Calculated properties

* LaPd₄Zn [Cmmm], -4.5% isotropic strain within the (100) plane: HSE06 volume 18 A^3/atom
* GeSi₅ [I4̄m2]: PET-OMAD-S (machine-learned potential) volume 20 A^3/atom
* BiTiZn [I4/mmm]: HSE06 volume 20 A^3/atom
* Hf₂NbSi₂Ta [Immm]: HISS volume 18 A^3/atom
* ThO2 [Fm-3m], at 9 GPa: PBEsol volume 14 A^3/atom; vs experimental value: ThO2 (Fm-3m) at ambient pressure: volume 14.57 Å³/atom (diffraction)
* In₂Lu₃ScZn₂ [I4mm]: HSE12s volume 23 A^3/atom
* Au₂BaI₂O₄Sr₃ [Cm]: r²SCAN volume 26 A^3/atom
* Ga₃InN₄ [R3m]: PBEsol volume 12 A^3/atom
* CrRh [Pmma], at 6 GPa: r²SCAN+rVV10 volume 12 A^3/atom
* MnPt [Pm3̄m]: PET-OMat-S (machine-learned potential) (remark: not the ground state) volume 15 A^3/atom; vs experimental value: MnPt (P4/mmm): volume 14.66 Å³/atom (diffraction)
* Al₂As₃Ga₂Sb [Pmm2], +1.5% isotropic strain within the (001) plane: HSE06 volume 25 A^3/atom
* At₂Cl₂Cs₂Pb [I4/mmm], under 6 GPa: rSCAN volume 36 A^3/atom